Computed values

According to PET-OMAD-S+D3(BJ) (machine-learned potential), Cd3HgZnTe5 in Cm has a Voigt–Reuss–Hill shear modulus of 13.73 GPa and an aggregate Young's modulus Y (VRH) of 37.51 GPa.
At the PET-MAD-S 1.6+D3(BJ) (machine-learned potential) level, Cs4HFI2 in Cmmm shows a Voigt–Reuss–Hill shear modulus of 6.57 GPa, an aggregate Young's modulus Y (VRH) of 16.66 GPa and a frequency of the highest optical mode at Γ in the computed cell of 646.4 1/cm.
At the EAM (force field) level, Fe2CoPd in Cmcm shows a Voigt–Reuss–Hill shear modulus of 58.01 GPa and an aggregate Young's modulus Y (VRH) of 157.1 GPa.
According to LDA, Cs2CdSeSO6 in R3m has a Voigt–Reuss–Hill shear modulus of 21.96 GPa, an aggregate Young's modulus Y (VRH) of 57.56 GPa, a frequency of the highest optical mode at Γ in the computed cell of 922.2 1/cm, a Poisson's ratio (Hill) of 0.310, a polycrystalline longitudinal sound velocity of 3.949 km/s and a polycrystalline transverse sound velocity of 2.071 km/s.
According to PET-MAD-S 1.6 (machine-learned potential), AlIn3P2Sb2 in Cm has a Voigt–Reuss–Hill shear modulus of 26.70 GPa, an aggregate Young's modulus Y (VRH) of 68.86 GPa, a frequency of the highest optical mode at Γ in the computed cell of 388.9 1/cm, an enthalpy of mixing ΔH_mix from the Cm end members In2PSb and Al2PSb of 11.80 meV per atom, a Poisson's ratio (Hill) of 0.289 and an empirical-model Hv of 4.032 GPa.
At the PET-OMat-S (machine-learned potential) level, CoAl5 in P2/m shows a Voigt–Reuss–Hill shear modulus of 43.89 GPa, an aggregate Young's modulus Y (VRH) of 114.8 GPa, a Poisson's ratio (Hill) of 0.308, a polycrystalline longitudinal sound velocity of 6.580 km/s, a polycrystalline transverse sound velocity of 3.466 km/s and a θD^el of 471.2 K.
According to SevenNet-0+D3(BJ) (machine-learned potential), B2PN in Cm has a Voigt–Reuss–Hill shear modulus of 84.88 GPa, an aggregate Young's modulus Y (VRH) of 214.2 GPa, a frequency of the highest optical mode at Γ in the computed cell of 972.5 1/cm, an enthalpy of mixing ΔH_mix from the P63mc end members BN and BP of 527.2 meV per atom, a Poisson's ratio (Hill) of 0.262 and an empirical-model Hv of 12.82 GPa.
According to PET-OMat-S (machine-learned potential), Cd6Te4SSe in Cm has a Voigt–Reuss–Hill shear modulus of 13.25 GPa, an aggregate Young's modulus Y (VRH) of 35.62 GPa, a frequency of the highest optical mode at Γ in the computed cell of 233.9 1/cm and an enthalpy of mixing ΔH_mix from the Cm end members Cd6S5Se and Cd6Te5Se of 10.80 meV per atom.
According to PBEsol, LiAgTa2O6 in R32 has a Voigt–Reuss–Hill shear modulus of 72.50 GPa, an aggregate Young's modulus Y (VRH) of 189.8 GPa, a frequency of the highest optical mode at Γ in the computed cell of 903.0 1/cm, a Poisson's ratio (Hill) of 0.309, a polycrystalline longitudinal sound velocity of 5.603 km/s and a polycrystalline transverse sound velocity of 2.947 km/s.
At the PET-MAD-S 1.6 (machine-learned potential) level, TiNbCN in C2/m shows a Voigt–Reuss–Hill shear modulus of 152.5 GPa, an aggregate Young's modulus Y (VRH) of 384.0 GPa, a Poisson's ratio (Hill) of 0.259, a polycrystalline longitudinal sound velocity of 8.441 km/s, a polycrystalline transverse sound velocity of 4.813 km/s and a θD^el of 726.9 K. In experiments on TiNbCN (alloy, Fm-3m), the Young's modulus is 460 GPa (sound velocity) and the Poisson's ratio is 0.22 (sound velocity).
At the PET-OMat-S+D3(BJ) (machine-learned potential) level, InAlSbP in Cm shows a Voigt–Reuss–Hill shear modulus of 29.65 GPa, an aggregate Young's modulus Y (VRH) of 76.17 GPa, a frequency of the highest optical mode at Γ in the computed cell of 409.2 1/cm and an enthalpy of mixing ΔH_mix from the R3m end members InAlSb2 and InAlP2 of 15.65 meV per atom.
At the MACE-MPA-0 (machine-learned potential) level, InGaNAs in P3m1 shows a Voigt–Reuss–Hill shear modulus of 29.82 GPa, an aggregate Young's modulus Y (VRH) of 78.67 GPa, an elastic stiffness constant C11 of 123.3 GPa, an elastic stiffness constant C12 of 57.93 GPa, an elastic stiffness constant C13 of 44.47 GPa and an elastic stiffness constant C33 of 114.3 GPa.
At the SevenNet-0 (machine-learned potential) level, PdNiSi2 in Pmn21 (remark: doubtful: it relaxed to a cell whose proportions differ from the given one's by over 8%) shows a Voigt–Reuss–Hill shear modulus of 39.44 GPa, an aggregate Young's modulus Y (VRH) of 108.8 GPa, a Poisson's ratio (Hill) of 0.379, a polycrystalline longitudinal sound velocity of 5.464 km/s, a polycrystalline transverse sound velocity of 2.411 km/s and a θD^el of 340.0 K.
At the PET-OMAD-S (machine-learned potential) level, Mg2SnSiN4 in I-4 shows a Voigt–Reuss–Hill shear modulus of 70.80 GPa, an aggregate Young's modulus Y (VRH) of 183.1 GPa, an elastic stiffness constant C11 of 220.8 GPa, an elastic stiffness constant C12 of 102.0 GPa, an elastic stiffness constant C13 of 127.0 GPa and an elastic stiffness constant C33 of 175.6 GPa.
According to PBE, Al6AsP2Sb3 in P31m has a Voigt–Reuss–Hill shear modulus of 33.94 GPa, an aggregate Young's modulus Y (VRH) of 85.54 GPa, a frequency of the highest optical mode at Γ in the computed cell of 395.6 1/cm and an enthalpy of mixing ΔH_mix from the P3m1 end members Al2AsSb and Al2PSb of -1.081 meV per atom.
According to MACE-MPA-0+D3(BJ) (machine-learned potential), Na4Zn2SnGeO8 in P-1 has a Voigt–Reuss–Hill shear modulus of 63.28 GPa, an aggregate Young's modulus Y (VRH) of 159.3 GPa, a frequency of the highest optical mode at Γ in the computed cell of 601.9 1/cm, an enthalpy of mixing ΔH_mix from the C2/m end members Na2ZnGeO4 and Na2ZnSnO4 of 4.020 meV per atom, a Poisson's ratio (Hill) of 0.259 and a polycrystalline longitudinal sound velocity of 6.187 km/s.